Calculated properties

| Formula | Symmetry | System | measured | Theory | V/N [Å^3/atom] |
|---|---|---|---|---|---|
| CoCuRu | Pmm2 | - | - | DFT-r2SCAN | 12 |
| VHf$_2$ScC$_4$ | P2/m | - | - | DFT-r2SCAN | 12 |
| Co$_2$C | Pnnm | -2.25% uniaxial strain along [100] | unstrained Co2C (Pnnm): volume = 9.38 Å³/atom (diffraction) | PET-OMAD-S (machine-learned potential) | 9 |
| ScHf5 | Cm | at 1 GPa | - | DFT-PBEsol | 22 |
| InTi$_4$O$_3$ | P6$_3$/mmc | - | - | MACE-MPA-0 (machine-learned potential) | 12 |
| GaAgSe$_2$ | P$\bar{4}$m2 | - | GaAgSe2 (I-42d): volume = 24.42 Å³/atom (diffraction) | vdW-DF-cx | 25 |
| Al$_4$Fe | I4/m | - | - | HSE12s | 14 |
| Hf3Ta5N8 | Amm2 | - | - | DFT-PBEsol | 11 |